Calculated properties

Q: What does hybrid DFT (HSE06) give for Ti$_3$VCrN$_5$ in R3m (+2% biaxial strain in (0001), no Poisson relaxation)?
A: The theoretical energy gap is 0.00 eV.

Q: What does DFT (PBEsol) give for K2O in Pnma?
A: The theoretical energy gap is 2.26 eV.

Task: estimate the DFT (PBEsol) result for Ni$_5$Si in Cmmm (without spin polarization).
Answer: theoretical energy gap 0.00 eV

Q: What does DFT (PBEsol) give for Mg$_2$Fe$_2$Ge$_2$N in C2/m (+1.5% biaxial strain in (010), no Poisson relaxation)?
A: The theoretical energy gap is 0.00 eV.

Q: What does hybrid DFT (HSE06) give for MgSnSe$_2$ in P4/mmm (keeping the MgPbSe$_2$ lattice)?
A: The theoretical energy gap is 0.00 eV.

Task: estimate the DFT (PBEsol) result for Cd$_3$Zn$_5$S$_6$Te$_2$ in P3m1 ((0001)-plane biaxial strain: -1.6%) (remark: doubtful: the gap is so narrow that the bands may be crossed or inverted).
Answer: theoretical energy gap 0.11 eV

Task: estimate the rVV10 result for C18H14O2Se2 in P-1 (+3% biaxial strain in the (001) plane).
Answer: theoretical energy gap 0.69 eV

Q: What does DFT (r2SCAN) give for Ni$_2$Mo$_3$O$_8$ in P6$_3$mc (uniaxial [0001] strain of +2%, laterally clamped) (remark: doubtful: a label or description may not fit the structure that was computed)?
A: The theoretical energy gap is 0.00 eV.
Experimentally, unstrained Ni2Mo3O8 (polar hexagonal A2Mo3O8 (kamiokite type), P63mc) has a band gap of 1.7 eV (single crystal, optical transmittance).

Q: What does hybrid DFT (HSE06) give for K$_2$AgAuSe$_2$ in C2/m (keeping the K$_2$AgAuS$_2$ lattice)?
A: The theoretical energy gap is 2.78 eV.

Q: What does DFT (LDA) give for MgHF in P4/nmm?
A: The theoretical energy gap is 0.95 eV.

Q: What does hybrid DFT (HSE06) give for K$_2$MnGeF$_6$ in R$\bar{3}$ ((0001)-plane biaxial strain: +2%)?
A: The theoretical energy gap is 4.13 eV.

Task: estimate the hybrid DFT (HSE06) result for Cs$_2$InCl$_5$ in P4/mmm.
Answer: theoretical energy gap 4.39 eV